Computed values

* EuHgO<sub>2</sub> (P6<sub>3</sub>22): PBE+U lattice parameter along the a axis 6.511 angstrom, lattice constant c 12.51 angstrom
* CsI<sub>3</sub> (I4/mmm): PBE+D3(BJ) enthalpy of formation -0.93 eV/atom; vs expt.: CsI3 (Pnma): formation enthalpy -361.9 kJ/mol (298.15 K, National Bureau of Standards evaluation of measurements)
* LiFeC<sub>2</sub>O<sub>6</sub> (R32), +1.5% [0001] uniaxial strain: PET-OMat-S (machine-learned potential) V/N 10.2 Å^3/atom
* WReSeTe3 (P3m1): MS2 (remark: doubtful: it includes the strain energy of another functional's geometry) enthalpy of formation -0.01 eV/atom
* SiGe3C4 (P-43m), -1% uniaxial strain along [001]: AM05 m<sub>h</sub>* (harmonic average over directions) 0.505 m0
* ordered Ga<sub>0.875</sub>Al<sub>0.125</sub>As (Cm), ε<sub>biax</sub> = -2% in the (100) plane: DFT (PBE) lattice parameter along the a axis 14.21 angstrom, b-axis lattice constant 7.988 angstrom, lattice constant c 6.917 angstrom, crystallographic density D<sub>x</sub> 4.985 g/cc, average nearest-neighbor distance ⟨d<sub>NN</sub>⟩ 2.461 angstrom, shortest bond length from Ga to its first coordination sphere 2.464 angstrom
* Hf3Al3C5 (P63/mmc), +0.5% biaxial strain in the (0001) plane: DFT (PBEsol) strain perpendicular to the (0001) plane -0.255 %
* ordered In<sub>0.6</sub>Al<sub>0.4</sub>As (R3m), ε<sub>biax</sub> = -1% in the (0001) plane: DFT (PBEsol) computed direct band gap 0.215 eV